First-principles data

formula	symmetry	system	theory	remark	result	measured
orthorhombic TiSO5	Pnma, no. 62	(001)-plane biaxial strain: +1.6%	GGA-PBEsol	-	a 11.29 Å; b-axis lattice constant 5.339 Å; unit cell dimension c 6.488 Å; density ρ 2.717 g cm⁻³; mean nearest-neighbour distance 1.565 Å; minimum first-shell coordination distance d_min of S 1.465 Å	TiSO5 (Pnma): a = 10.953, b = 5.152, c = 6.426 Å (298 K, diffraction, on the paper's own axes); unstrained TiSO5 (phase not stated): density = 2.96 g/cm³
chromium triiodide (CrI3)	-	freestanding sheet	GGA-PBEsol	-	largest atomic spin magnetic moment 2.915 μB	-
trigonal W3MoSe7Te	P3m1, no. 156	+3% [1-100] uniaxial strain	PBE0@PBE	-	theoretical band gap 1.81 eV	-
orthorhombic Ag2PdO2	Immm, no. 71	under biaxial strain of +3.6% in the (001) plane, other dimensions fixed	GGA-PBE	-	mean in-plane stress (negative in compression) 7.256 GPa	-
orthorhombic TiWSi4	F222, no. 22	(001)-plane biaxial strain: -1.6%	GGA-PBEsol	-	mean atomic volume 13.3 A^3/atom	-
tetragonal GeBiSbSe4	I-4m2, no. 119	-	vdW-DF-cx	-	mean atomic volume 27.2 A^3/atom	-
GaAl5Sb6	P3m1	-	GGA-PBEsol	-	mean atomic volume 29.2 A^3/atom	-
high quartz (silica)	-	+3% [1-100] uniaxial strain	PBE0@PBE	-	theoretical band gap 8.22 eV	unstrained SiO2 (quartz, P3121): band gap = 9.0 eV (approximate)
hexagonal CaHgBi	P-62m, no. 189	-	GGA-PBE	-	mean density of states in a window of roughly ±0.2 eV centred on EF 0.350 states/eV per atom	-
hexagonal AgLi2CuS2	P-6m2, no. 187	-	SevenNet-0 (machine-learned potential)	without LO-TO splitting	ω_max(Γ) 303 cm⁻¹	-
MgZnSiGeO6	R3	-0.5% uniaxial strain along [0001]	GGA-PBE	-	orientationally averaged effective hole mass (harmonic average) 2.843 m0; strain energy Es 0.251 meV per atom; stress along the uniaxial loading direction (positive for tension) -1.291 GPa	-
tetragonal Y4Pd4AlBi	P4/m, no. 83	-	WC	-	mean density of states in a window of roughly ±0.2 eV centred on EF 0.574 states/eV per atom	-
α-sodium hydroxide	Cmcm, no. 63	-	SCAN	-	theoretical band gap 3.71 eV	-
monoclinic Ti3PtSi4	Pm, no. 6	-	PET-OMat-S (machine-learned potential)	-	G_Hill 54.39 GPa; E_VRH 144.4 GPa; Poisson's ratio (Hill) 0.327; speed of sound (longitudinal, polycrystalline) 5.821 km s⁻¹; polycrystalline shear wave velocity 2.950 km s⁻¹; elastic Debye temperature θD 399.3 K	-
zinc-blende boron phosphide	-	-	GGA-PBEsol	-	theoretical band gap 1.11 eV	band gap = 2.1 eV (indirect)
orthorhombic ordered Sn0.5Ge0.5	Fmmm, no. 69	(001)-plane biaxial strain: +3%	GGA-PBE	-	theoretical band gap 0.00 eV	-
tetragonal Ba4HfZrTi2O12	I4/mmm, no. 139	(001)-plane biaxial strain: +0.5%	GGA-PBEsol	-	electron effective mass m* 0.60 m0	-
Ruddlesden–Popper Li2SrNb2O7	I4/mmm, no. 139	(001)-plane biaxial strain: -2%	GGA-PBE	-	orientationally averaged effective hole mass (harmonic average) 1.762 m0; strain energy Es 9.831 meV per atom; mean in-plane stress (negative in compression) -6.577 GPa	-
tetragonal Au2Mg	I4/mmm, no. 139	-	GGA-PBEsol	without LO-TO splitting	ω_max(Γ) 234 cm⁻¹	-
In4AlAs5	R3m	-	PET-OMAD-S (machine-learned potential)	-	E_f -0.23 eV atom⁻¹	-
β-GaSe	P63/mmc	+2.4% biaxial strain in the (0001) plane	PET-MAD-S 1.6+D3(BJ) (machine-learned potential)	-	mean atomic volume 25.3 A^3/atom	unstrained GaSe (P63/mmc): volume = 24.13 Å³/atom (diffraction)
monoclinic PbSn3O4	Cm, no. 8	-	HSE06@PBE	-	theoretical band gap 2.13 eV	-
trigonal ordered Cd0.25Zn0.75S	P3m1, no. 156	-	LDA	-	E_f -0.85 eV atom⁻¹	-
β-brass (CuZn)	-	-	SevenNet-l3i5 (machine-learned potential)	-	mean atomic volume 13.0 A^3/atom	volume = 12.77 Å³/atom (diffraction)